Computed values

Task: estimate the PBE0@PBE result for the (110) surface of ZrSiO4 (I41/amd) (7.1 Å film).
Answer: theoretical band gap 6.88 eV
As measured, bulk ZrSiO4 (body-centred tetragonal, I41/amd) has a band gap of 6.5 eV (approximate experimental value).

Q: What does LDA give for CsCaBrCl2 (P4/mmm)?
A: The theoretical band gap is 5.03 eV.

Task: estimate the r²SCAN result for the rhombohedral Ca₂P (112̄0) surface (R3̄m, rhombohedral) (18.7 Å thick).
Answer: theoretical band gap 0.00 eV

Task: estimate the PBE result for high-temperature tetragonal niobyl phosphate.
Answer: theoretical band gap 3.27 eV

Q: What does HSE06@PBE give for the (101̄0) facet of greenockite (cadmium monosulfide) (14.6 Å thick)?
A: The theoretical band gap is 2.20 eV.
In experiments on bulk CdS (P63mc), the band gap is 2.42 eV (bulk).

Task: estimate the PBE+D3 result for the (001) surface of TeO2 (P43212) (7.4 Å film).
Answer: theoretical band gap 3.47 eV
When bulk TeO2 (α, P41212) is measured, the optical gap is 3.75 eV.

Q: What does HSEsol give for Mg3ZnCd2S3Se3 (P31m)?
A: The theoretical band gap is 2.55 eV.

Q: What does HSE06@PBE give for cubic BaPbAlTaO₆ (F4̄3m, cubic)?
A: The theoretical band gap is 4.77 eV.

Q: What does HSE06 give for monoclinic LaScBr₄Cl₂ (Pm, monoclinic)?
A: The theoretical band gap is 3.53 eV.

Task: estimate the PBEsol result for a 2D sheet of rhombohedral graphite (carbon) (3-layer-thick film).
Answer: theoretical band gap 0.00 eV
Experiment gives C (graphene, P6/mmm) a band gap of 0.0 eV (monolayer).

Q: What does PBEsol give for RuCo2NiSi8 (Cm)?
A: The theoretical band gap is 0.00 eV.

Task: estimate the PBE+D3(BJ) result for a 2D sheet of 2H-WSSe (P6₃mc, hexagonal) (1-layer-thick film).
Answer: theoretical band gap 1.79 eV
In the lab, WSSe (P3m1) shows an optical gap of 1.89 eV (film, 1 layer, 4 K, reflectance contrast and photoluminescence).

Q: What does PBEsol+D3 give for the (010) surface of AlGaPAs (Pmc21) (6.8 Å film)?
A: The theoretical band gap is 1.15 eV.

Task: estimate the r2SCAN+SOC result for the (11-20) surface of ScAuGe (P63mc) (4.3 Å film).
Answer: theoretical band gap 0.00 eV

Task: estimate the PBEsol result for a (111) slab of LiAu₃ (film thickness ~9 Å).
Answer: theoretical band gap 0.00 eV

Q: What does PBE0@PBE give for the (110) surface of Na2BrCl (P4/mmm) (11.5 Å film)?
A: The theoretical band gap is 6.62 eV.

Q: What does LDA give for a 2D sheet of rhombohedral ReAg₂Cl₆ (R3̄, rhombohedral) (1-layer-thick film)?
A: The theoretical band gap is 0.36 eV.

Task: estimate the r2SCAN+rVV10 result for hexagonal MoPb₂ (P6₄22, hexagonal).
Answer: theoretical band gap 0.00 eV

Q: What does rev-vdW-DF2 give for the hexagonal TaWN₂ (112̄0) surface (P6̄m2, hexagonal) (4.3 Å thick)?
A: The theoretical band gap is 0.00 eV.

Q: What does HSE06@PBE give for the fluorite cadmium difluoride (1 1 1) surface (19.0 Å thick)?
A: The theoretical band gap is 4.99 eV.
Experimentally, bulk CdF2 (Fm-3m) has an optical gap of 8.0 eV (reflection spectroscopy).

Task: estimate the RPBE result for the trigonal SrCdSnH₂ (112̄0) surface (P3m1, trigonal) (7.1 Å thick).
Answer: theoretical band gap 0.76 eV

Q: What does r²SCAN give for monoclinic Mn₂VPO₇ (Cm, monoclinic)?
A: The theoretical band gap is 0.51 eV.

Task: estimate the HSE06@PBE result for monoclinic Li₃Ga₂AlO₆ (C2/m, monoclinic).
Answer: theoretical band gap 6.27 eV

Task: estimate the LDA result for a 2D sheet of trigonal GeBrI (P3m1, trigonal) (2-layer-thick film).
Answer: theoretical band gap 1.81 eV